Compound	Symmetry	System	measured	Functional	Remark	Theoretical least direct gap [eV]
SiI4	Pa-3	-	-	r2SCAN meta-GGA	-	3.15
BaLa2In2Se7	Pbam	-	-	r²SCAN0	-	2.57
Mn2O3	Pbca	-	Mn2O3 (ζ, perovskite, P-1): band gap = 0.45 eV (direct)	DFT (PBE)	-	0.31
monoclinic P2Se5	P21/c	geometry: r2SCAN-rVV10	-	G0W0 from r²SCAN	-	2.32
TlCl	Pm-3m	-	smallest direct gap = 3.41 eV (CsCl structure, 4.2 K, X6+ to X6-)	DFT-LDA	-	1.57
LiYF4	I41/a	-	band gap = 10.5 eV	B3LYP	-	10.44
monoclinic SnGeS3	P21/c	-	band gap = 2.23 eV	PBE0	-	3.24
K2Sn2S5	C2/c	on the r2SCAN+rVV10 structure	-	PBE0	-	3.28
monoclinic Pb7O4(BO3)Br3	C2/c	-	-	r2SCAN meta-GGA	-	2.33
wurtz-kesterite Li2ZnSnSe4	-	based on the r2SCAN crystal structure	band gap = 2.0 eV (monoclinic)	LC-ωPBE	-	7.18
orthorhombic BaZnOS	Cmcm	-	-	optB88-vdW	-	2.32
orthorhombic PbCl2	-	geometry: r2SCAN-rVV10	band gap = 4.86 eV (orthorhombic, 5 K, from n=1 and n=2 excitons, assumed hydrogenic, exciton series)	r²SCAN0	-	5.98
marcasite-type FeSe2	-	-	-	B3LYP	-	2.81
orthorhombic Re2O7	P212121	-	-	rVV10	-	2.71
Y3Al5O12 garnet	-	-	optical gap = 6.4 eV (garnet, single crystal)	B3LYP	-	6.61
melilite-type Sr2MgSi2O7	-	-	-	HSE06 hybrid DFT	-	6.61
mixed-valence perovskite CsAuBr3	-	-	optical gap = 1.6 eV (distorted perovskite, optical reflectivity)	r²SCANh	-	1.25
Sm2Mn3Sb4S12	C2/m	on the r2SCAN structure	optical gap = 1.5 eV	r²SCANh	4f levels left out	2.03
half-Heusler HfNiSn	F-43m	-	-	r²SCAN+D3	-	1.40
calcite-type FeBO3	R-3c	on the r2SCAN+U structure	-	r²SCANh	-	3.11
triclinic CsCuS6	P-1	-	band gap = 2.2 eV	HSEsol	-	2.20
α-NaVO3	-	-	band gap = 3.1 eV (powder, 295 K, diffuse reflectance)	PBE0	-	5.84
trigonal Cs3Bi2I6Cl3	P-3m1	-	optical gap = 2.07 eV	r²SCAN0	-	3.65
orthorhombic SrIn2O4	Pnma	-	band gap = 3.6 eV (tunnel structure)	vdW-DF3-opt2	-	1.96